PBE predicts that AlB2 (P6/mmm) (-4.5% biaxial strain in the (0001) plane) has a density of electronic states g(E) within roughly 0.2 eV on either side of the Fermi level of 0.127 states/eV per atom, an energy relative to the unstrained structure of 77.40 meV atom⁻¹ and an average in-plane stress (tensile positive) of -33.92 GPa. RPBE predicts that PtNi3Ge4 (platinum nickel germanide) (Pm) (remark: doubtful: it includes the strain energy of another functional's geometry) has a heat of formation of -0.3 eV atom⁻¹. PBE gives Sc4AlN5 (I4/mmm) a unit cell dimension a of 3.154 angstrom, a cell parameter along the c axis of 22.08 angstrom, a mass density of 4.186 g cm⁻³, a mean nearest-neighbour distance of 2.150 angstrom, a shortest center-to-vertex distance in the Al coordination polyhedron of 2.077 angstrom and a maximum first-shell Al–neighbour separation r_max of 2.230 angstrom. HSE06 gives a 2D sheet of ordered SnSeTe0.25S0.75 (lattice parameters set to Zr4Se4TeS3 values) a theoretical smallest direct gap of 1.306 eV. PET-OMat-S (machine-learned potential) gives alpha-quartz SiO2 (P3221) a volume per atom of 13 Å³ per atom. Experiment gives SiO2 (P3221) a volume of 12.56 Å³/atom (diffraction). PBE+U predicts that LuCoGe2O7 (Cmme) has a magnetic moment per atom of 0.0 μ_B/atom. PBEsol+D3(BJ) predicts that S (P3221) (remark: doubtful: it includes the strain energy of another functional's geometry) has a structural energy difference relative to the R-3 form of -12.39 meV atom⁻¹. PBE predicts that a 2D sheet of MoO2Br2 (biaxial in-plane strain ε = -0.5%) has an electron affinity of 5.6 eV. PBE0@PBE gives HfZr2O6 (C2) (+2.4% uniaxial strain along [100]) (remark: doubtful: the pseudopotential, basis or grid may have caused an error) a theoretical smallest direct gap of 6.956 eV. rVV10 predicts that ordered ReS1.5Se0.5 (P3m1) has a heat of formation of -0.3 eV atom⁻¹. PBEsol predicts that GeSi7C7Sn (P3m1) has a volume per atom of 12 Å³ per atom. PBEsol gives intermetallic LiNiZn2 (Fm-3m) a mass density of 6.751 g cm⁻³, a mean nearest-neighbour distance of 2.503 angstrom, a unit cell dimension a of 5.781 angstrom and a mean distance d_avg of the 8 nearest atoms from the Li site of 2.503 angstrom. LDA predicts that TiMoSi2 (titanium molybdenum silicide) (Pmm2) has a heat of formation of -0.5 eV atom⁻¹. PBEsol gives BAlAsN (P3m1) a volume per atom of 12 Å³ per atom. PBEsol predicts that TaNbCN (P3m1) (at 7.5 GPa) has a density of electronic states g(E) within roughly 0.2 eV on either side of the Fermi level of 0.386 states/eV per atom and an average Fermi velocity of 4.729 10⁵ m/s. LDA predicts that K2SnBr6 (potassium tin bromide) (Fm-3m) (at 2 GPa) has a volume per atom of 28 Å³ per atom.